First-principles data

Formula & Space group & Case & Theory & Remark & Result & lab value \\
\hline
ordered In₀.₈Ga₀.₂P₀.₂Sb₀.₈ & Cm & - & r²SCAN & - & V/N 31.8 Å^3/atom & - \\
In₅GaNP₄As & R3 & - & r²SCAN & - & density 5.108 g/cc; average nearest-neighbor distance 2.323 Å; a-axis length 6.979 Å; lattice parameter c 19.81 Å; average In nearest-neighbor distance 2.270 Å; average Ga nearest-neighbor distance 2.340 Å & - \\
La₄BiAs₂Se & P2/m & neutral As_Se, 32-atom supercell, referenced to the pure elements & r²SCAN & - & formation energy E_f 1.00 eV & - \\
Y₈InSe₄ & I4/m & (101) face, 11.3 Å thick film & PET-OMat-S (machine-learned potential) & - & specific surface energy 0.86 J/m² & - \\
Ti₂MoC₂Si & P3m1 & neutral Mo_Ti (site 3 of 4), 48-atom simulation cell & r2SCAN+rVV10 & - & DOS within ~0.4 eV of E_F 0.398 states/eV per atom & - \\
SrTiNiAs₂ & I4̄m2 & - & SCAN+rVV10 & - & V/N 19.9 Å^3/atom & - \\
CdSnS₂ & P6₃mc & (112̄0) face, 9.9 Å thick film & GAM & doubtful: it includes the strain energy of another functional's geometry & specific surface energy 0.14 J/m² & - \\
K₂PdO₂ & Cmc2₁ & neutral Liᵢ, 30-atom supercell, referenced to the pure elements & MS-B86bl & doubtful: it includes the strain energy of another functional's geometry & formation energy E_f 1.68 eV & - \\
PdNiSn₄ & P2₁/c & - & HSE03 & - & DOS within ~0.4 eV of E_F 0.308 states/eV per atom & - \\
MgLaRhSi₂ & I4̄m2 & (100) face, 6.2 Å thick film & HSE06 & - & vacuum work function 3.68 eV & - \\
Sn₄P₅N₃ & R3 & - & MACE-MPA-0 (machine-learned potential) & doubtful: it relaxed to a cell whose proportions differ from the given one's by over 8% & V/N 18.7 Å^3/atom & - \\
Sr₂ZnGa₄Ge₃ & P4̄m2 & neutral Zn_Ge (5-fold site), 30-atom supercell, referenced to the pure elements & PET-MAD-S 1.6 (machine-learned potential) & - & formation energy E_f -0.40 eV & - \\
Li₂AgBiCl₆ & R3 & neutral Bi_Li (site 2 of 2), 30-atom supercell, referenced to the pure elements & vdW-DF-cx & doubtful: it includes the strain energy of another functional's geometry & formation energy E_f 3.59 eV & - \\
Ag4Sn2Se5 & C2/m & Bi substituting for Sn, 1 in 6 & HSE06 & doubtful: it includes the strain energy of another functional's geometry & ΔE_sub -0.15 eV & - \\
AuGa₂Se₄ & P4̄2m & Fe_Ga, 1/8 substitution & HSE06 & - & ΔE_sub 2.30 eV & - \\
Ta₂NbMoCo₁₂ & C2 & neutral V_Co (site 3 of 6), 32-atom simulation cell & PBEsol & - & average nearest-neighbor outward relaxation at the defect site -0.016 Å; largest host-atom relaxation distance 0.097 Å & - \\
UPb₂ & Cmmm & (100) face, 4.5 Å thick film & PBEsol+SOC & - & DOS within ~0.2 eV of E_F 1.933 states/eV per atom; maximum site-projected spin moment 1.263 μB; maximum on-site orbital magnetic moment (absolute value) 1.216 μB & - \\
Ti₂VO₆ & C222 & Cr_V, 1/4 substitution & r²SCAN & - & DOS within ~0.4 eV of E_F 0.169 states/eV per atom; spin polarization near the Fermi level 96.20 %; net spin magnetization integrated over the cell 5 μB; maximum site-projected spin moment 1.529 μB & - \\
zircon-type lutetium orthovanadate & I4₁/amd & - & SCAN+rVV10 & - & V/N 12.6 Å^3/atom & volume = 12.80 Å³/atom (298 K, diffraction) \\
Zn₃Ta₂O₈ & C2/c & Zr_Ta, 1/4 substitution & LDA & doubtful: the moment doesn't fit the electron count, so bands are partly filled on this k-mesh & net spin magnetization integrated over the cell 0.849 μB; maximum site-projected spin moment 0.131 μB & - \\
FeIn2Se4 & I-42m & - & PBEsol & - & V/N 26.7 Å^3/atom & - \\
CdSeO4 & Pmn21 & (100) surface, 13.1 Å film & LAK & - & IP 8.30 eV & - \\
LaScRhSi2 & I-4m2 & (100) surface, 6.2 Å film & r2SCAN+SOC & - & vacuum work function 3.62 eV & - \\
ordered WS₀.₅Se₀.₅Te & P3m1 & neutral W_Te (site 2 of 2), 24-atom simulation cell & r2SCAN+rVV10 & - & average nearest-neighbor outward relaxation at the defect site -0.169 Å; largest host-atom relaxation distance 0.175 Å & - \\